Computed values

orthorhombic VMoGe<sub>4</sub> (vanadium molybdenum germanide) (space group No. 67) (2/2 SL) was studied in PET-MAD-S 1.6 (machine-learned potential), where its enthalpy of formation equals -0.07 eV per atom.
Within vdW-DF-cx, tetragonal intermetallic CoIn<sub>2</sub> (space group No. 123) is found to have a DOS within ~0.4 eV of E<sub>F</sub> of 0.685 states/eV per atom.
tetragonal intermetallic IrRh<sub>2</sub>Ga<sub>3</sub> (space group No. 123) was studied in LDA (remark: doubtful: it includes the strain energy of another functional's geometry), where its enthalpy of formation equals -0.59 eV per atom.
CrB-type NiB was studied in HSE06, where its elastic Debye temperature θ<sub>D</sub> equals 685.4 K.
Within r2SCAN, Pd2S (space group P63/mmc) is found to have a second-order elastic constant C<sub>33</sub> of 218.7 GPa, a second-order elastic constant C<sub>44</sub> of 61.12 GPa, a Voigt-Reuss-Hill Poisson ratio ν<sub>VRH</sub> of 0.382, a speed of sound (longitudinal, polycrystalline) of 4.785 km/s, a transverse wave speed c<sub>T</sub> in a polycrystalline solid of 2.093 km/s and an elastic Debye temperature θ<sub>D</sub> of 279.8 K.
In experiments on PbTe (Fm-3m), the volume is 33.73 Å³/atom (diffraction). Within PBEsol, rock salt PbTe (space group No. 225) is found to have an average volume per atom of 33.4 Å³/atom.
Within r2SCAN, orthorhombic CsLaCdS<sub>3</sub> (cesium lanthanum cadmium sulfide) (space group No. 63) is found to have a conduction-band effective mass of 0.35 mₑ.
tetragonal intermetallic V<sub>5</sub>Cu (space group No. 123) was studied in PBEsol, where its DOS within ~0.4 eV of E<sub>F</sub> equals 1.253 states/eV per atom.
Within BEEF-vdW, rhombohedral MoGeO<sub>2</sub> (space group No. 166) (remark: doubtful: it includes the strain energy of another functional's geometry) is found to have an enthalpy of formation of -1.20 eV per atom.
Within r2SCAN, tetragonal intermetallic FeRuPt (space group No. 107) (remark: not the ground state; doubtful) is found to have a DOS within ~0.4 eV of E<sub>F</sub> of 1.003 states/eV per atom, a spin polarization near the Fermi level of 1.14 % and a maximum local spin moment of 3.031 Bohr magnetons.
Within PET-OMat-S (machine-learned potential), Au4Ni2RuFe (space group #99) (1 + 1 superlattice) is found to have an enthalpy of formation of 0.12 eV per atom.
Within HISS, tetragonal ordered Ta<sub>0.25</sub>Nb<sub>0.75</sub>Ni (space group No. 107) is found to have an average volume per atom of 14.1 Å³/atom.
CoNiInSb (space group Pmn21) was studied in HSE06 (remark: doubtful: it includes the strain energy of another functional's geometry), where its enthalpy of formation equals 0.02 eV per atom.
Within BLYP, tetragonal intermetallic MnCo<sub>3</sub> (space group No. 123) (remark: doubtful: it includes the strain energy of another functional's geometry) is found to have an enthalpy of formation of 0.08 eV per atom.
Within PBEsol, KBaSb (space group P63/mmc) is found to have an enthalpy of formation of -0.83 eV per atom.
Within r2SCAN, NaCaSb (space group F-43m) is found to have an average volume per atom of 33.3 Å³/atom.
Measurements on CuBS2 (I-42d) find an optical gap of 3.61 eV (at an unstated temperature, by diffuse reflectance, on a powder). tetragonal CuBS<sub>2</sub> (space group No. 122) was studied in evGW0@PBEsol, where its theoretical bandgap energy equals 2.50 eV.
Within PBEsol, LiYbAg2P2 (space group P-3m1) is found to have an average volume per atom of 16.7 Å³/atom.
Within PBEsol, orthorhombic intermetallic Ta<sub>2</sub>Nb<sub>2</sub>Mn<sub>3</sub>Fe (space group No. 25) (2/2 SL) is found to have a DOS within ~0.4 eV of E<sub>F</sub> of 0.643 states/eV per atom, a spin polarization near the Fermi level of 27.08 % and a maximum local spin moment of 0.838 Bohr magnetons.
cubic intermetallic LaYAg<sub>2</sub> (space group No. 225) was studied in r2SCAN, where its enthalpy of formation equals -0.29 eV per atom.
Within HSE06, orthorhombic ordered AgAl<sub>0.5</sub>Ga<sub>0.5</sub>S<sub>2</sub> (space group No. 17) (2/2 SL) is found to have a calculated density of 4.250 g/cm³, an average nearest-neighbor distance of 2.344 Å, a unit-cell edge length a of 5.751 Å, a b lattice parameter of 10.41 Å, a unit-cell parameter c of 5.753 Å and an average bond length from Al to its 4 closest atoms of 2.259 Å.
Within PBEsol, monoclinic intermetallic Ir<sub>3</sub>NiAu (space group No. 10) (1/1 SL) is found to have a DOS within ~0.4 eV of E<sub>F</sub> of 1.278 states/eV per atom, a spin polarization near the Fermi level of -4.13 % and a maximum local spin moment of 0.176 Bohr magnetons.
monoclinic ordered Mg<sub>0.5</sub>Zn<sub>0.5</sub>S<sub>0.25</sub>Se<sub>0.75</sub> (space group No. 8) was studied in HSE06, where its theoretical bandgap energy equals 2.90 eV.
hexagonal intermetallic Mn<sub>3</sub>Ni (space group No. 187) was studied in MACE-MPA-0 (machine-learned potential), where its G<sub>VRH</sub> equals 75.64 GPa, its Hill-averaged Young's modulus equals 197.0 GPa, its second-order elastic constant C<sub>11</sub> equals 274.1 GPa, its second-order elastic constant C<sub>12</sub> equals 140.9 GPa, its second-order elastic constant C<sub>13</sub> equals 71.76 GPa and its second-order elastic constant C<sub>33</sub> equals 379.7 GPa.
orthorhombic intermetallic SrCo<sub>2</sub>Ga<sub>2</sub> (space group No. 70) was studied in PBEsol, where its enthalpy of formation equals -0.23 eV per atom.
tetragonal Zn<sub>2</sub>VSe<sub>2</sub>S<sub>2</sub> (space group No. 81) (2/2 SL) was studied in PBEsol, where its DOS within ~0.4 eV of E<sub>F</sub> equals 0.318 states/eV per atom, its spin polarization near the Fermi level equals 89.93 % and its maximum local spin moment equals 1.051 Bohr magnetons.
Within r2SCAN, K6OSeS (space group #164) (2 + 2 superlattice) is found to have a conduction-band effective mass of 0.36 mₑ.
In the lab, ScTe (P63/mmc) shows a volume of 24.71 Å³/atom (293 K, diffraction). Within PBEsol, ScTe (space group P63/mmc) is found to have an average volume per atom of 24.3 Å³/atom.
In the lab, RbCuC2 (P4/mmm) shows a volume of 24.47 Å³/atom (diffraction). RbCuC2 (space group P4/mmm) was studied in PBEsol, where its average volume per atom equals 24.4 Å³/atom.
SnTe2 (space group P-3m1) was studied in optPBE-vdW, where its average volume per atom equals 32.6 Å³/atom.
tetragonal intermetallic Hf<sub>2</sub>RuRh (space group No. 123) (4/4 SL) was studied in PBEsol, where its calculated density equals 13.89 g/cm³, its average nearest-neighbor distance equals 2.785 Å, its unit-cell edge length a equals 3.193 Å, its unit-cell parameter c equals 26.31 Å, its average bond length from Rh to its 8 closest atoms equals 2.808 Å and its average bond length from Ru to its 8 closest atoms equals 2.778 Å.
Within r2SCAN, orthorhombic intermetallic Fe<sub>2</sub>Pd<sub>3</sub>Au (space group No. 65) is found to have a theoretical bandgap energy of 0.00 eV.